ruthenium monosilicide (#198), constrained to the CoSi lattice; PBE (remark: without LO-TO splitting); highest phonon wavenumber at q = 0 (without LO–TO splitting): 559 cm-1
half-Heusler HoPtSb; PET-OMat-S (machine-learned potential) (remark: without LO-TO splitting); highest phonon wavenumber at q = 0 (without LO–TO splitting): 143 cm-1
rock-salt scandium antimonide (#225); PBEsol (remark: without LO-TO splitting); highest phonon wavenumber at q = 0 (without LO–TO splitting): 220 cm-1
CdHg4S5 (P3m1); PET-OMat-S (machine-learned potential) (remark: without LO-TO splitting); highest phonon wavenumber at q = 0 (without LO–TO splitting): 271 cm-1
CdZnSSe (#156); SevenNet-0 (machine-learned potential) (remark: without LO-TO splitting); highest phonon wavenumber at q = 0 (without LO–TO splitting): 261 cm-1
CsGaOS (#25); MACE-MPA-0 (machine-learned potential) (remark: without LO-TO splitting); highest phonon wavenumber at q = 0 (without LO–TO splitting): 398 cm-1
nickeline (nickel arsenide) (#194), -2% biaxial strain parallel to (0001); PBE (remark: without LO-TO splitting); highest phonon wavenumber at q = 0 (without LO–TO splitting): 265 cm-1
Ag2PdBr4 (silver palladium bromide) (#123); PBE (remark: without LO-TO splitting); highest phonon wavenumber at q = 0 (without LO–TO splitting): 253 cm-1
ScGaAl2N4 (scandium gallium aluminum nitride) (#6); r²SCAN (remark: without LO-TO splitting); highest phonon wavenumber at q = 0 (without LO–TO splitting): 733 cm-1
In6Sn (C2/m); MACE-MPA-0 (machine-learned potential) (remark: doubtful: it relaxed to a cell whose proportions differ from the given one's by over 8%; without LO-TO splitting); highest phonon wavenumber at q = 0 (without LO–TO splitting): 98 cm-1
intermetallic AgIn2Sn (#65); PET-OMat-S (machine-learned potential) (remark: doubtful: it relaxed to a cell whose proportions differ from the given one's by over 8%; without LO-TO splitting); highest phonon wavenumber at q = 0 (without LO–TO splitting): 121 cm-1
ordered SnS0.8Se0.2 (#12); SevenNet-l3i5 (machine-learned potential) (remark: without LO-TO splitting); highest phonon wavenumber at q = 0 (without LO–TO splitting): 193 cm-1
In3AlGa2P6 (indium aluminum gallium phosphide) (#157); PET-OMAD-S (machine-learned potential) (remark: without LO-TO splitting); highest phonon wavenumber at q = 0 (without LO–TO splitting): 402 cm-1
rhombohedral LaAlO3 (R-3c); PBEsol (remark: without LO-TO splitting); highest phonon wavenumber at q = 0 (without LO–TO splitting): 755 cm-1
manganese(II) bromide, nanosheet; PBE (remark: without LO-TO splitting); highest phonon wavenumber at q = 0 (without LO–TO splitting): 219 cm-1
ordered GeSe0.5Te0.5 (#123), under 1 GPa; LDA (remark: without LO-TO splitting); highest phonon wavenumber at q = 0 (without LO–TO splitting): 109 cm-1
VNiSi (F-43m); PBEsol (remark: without LO-TO splitting); highest phonon wavenumber at q = 0 (without LO–TO splitting): 337 cm-1
ordered Ba0.5Ca0.5Sb2 (#6); PET-OMat-S (machine-learned potential) (remark: without LO-TO splitting); highest phonon wavenumber at q = 0 (without LO–TO splitting): 172 cm-1
TaBiSb2O10 (#6); MACE-MPA-0 (machine-learned potential) (remark: without LO-TO splitting); highest phonon wavenumber at q = 0 (without LO–TO splitting): 851 cm-1
wurtzite cadmium selenide, uniaxial [0001] strain of -1%; Stillinger-Weber (force field) (remark: without LO-TO splitting); highest phonon wavenumber at q = 0 (without LO–TO splitting): 261 cm-1
ferroelectric LiNbO3 (R3c), +1.6% uniaxial strain along [0001]; PBEsol (remark: without LO-TO splitting); highest phonon wavenumber at q = 0 (without LO–TO splitting): 872 cm-1 [experiment: unstrained LiNbO3 (R-3): highest zone-centre phonon = 738 cm⁻¹ (powder, Raman scattering)]
ordered InTe0.5Se0.5 (#160); PET-OMAD-S+D3(BJ) (machine-learned potential) (remark: without LO-TO splitting); highest phonon wavenumber at q = 0 (without LO–TO splitting): 214 cm-1
ordered Si0.5Ge0.5 (#186), -1.5% biaxial strain parallel to (0001); Tersoff (force field) (remark: without LO-TO splitting); highest phonon wavenumber at q = 0 (without LO–TO splitting): 526 cm-1 [experiment: Si0.5Ge0.5 (diamond-type random alloy, Fd-3m): highest zone-centre phonon = 490 cm⁻¹ (film, 300 K, Raman scattering)]
AlBN2 (#160), -1% biaxial strain parallel to (0001); SevenNet-l3i5 (machine-learned potential) (remark: without LO-TO splitting); highest phonon wavenumber at q = 0 (without LO–TO splitting): 952 cm-1